1. Mg$_{2}$AgSb in No. 225: PET-MAD-S 1.6 (machine-learned potential) elastic constant C11 51.52 GPa, elastic constant C12 58.01 GPa, elastic constant C44 7.89 GPa
2. Rb$_{2}$Pd$_{3}$Se$_{4}$ in No. 69: r2SCAN+D3(BJ) (remark: doubtful) static dielectric constant 10.0
3. TiPdGe in No. 187: DFT (PBEsol) elastic constant C13 93.02 GPa, elastic constant C33 226.7 GPa, elastic constant C44 60.63 GPa, Drude plasma energy (mean over directions) 3.679 eV, Drude plasma energy (in the basal plane) 2.611 eV, Drude plasma energy (along c) 5.194 eV
4. indium vanadate in No. 88: DFT-LDA (remark: without LO-TO splitting) highest zone-center phonon 831 cm⁻¹; vs experiment: InVO4 (Cmcm): highest zone-centre phonon 918 cm⁻¹ (Raman)